DFT results

When Zr3Al (Pm-3m) is measured, the volume is 21.18 Å³/atom (diffraction).
Q: What does DFT-r2SCAN give for Zr3Al (Pm-3n)?
A: The volume is 21.3 Å³/atom.